First-principles data

crystal & symmetry & system & functional & result & expt. \\
\hline
HfZnO3 & R-3, #148 & - & LDA (VWN) & computed smallest direct gap 4.115 eV & - \\
delafossite AlAgO2 & R-3m, #166 & ε_biax = -1% in the (0001) plane & DD-RSH-CAM & computed band gap 3.37 eV & unstrained AlAgO2 (3-layer polytype, R-3m): band gap 3.2 eV (powder, diffuse reflectance) \\
AlSc2Y2N5 & R3m, #160 & -2% [1-100] uniaxial strain & PET-OMAD-S+D3(BJ) (machine-learned potential) & volume 11.4 Å³ per atom & - \\
ordered AlAs0.8Sb0.2 & I-4, #82 & - & PET-MAD-S 1.6 (machine-learned potential) & energy of formation -0.53 eV per atom & - \\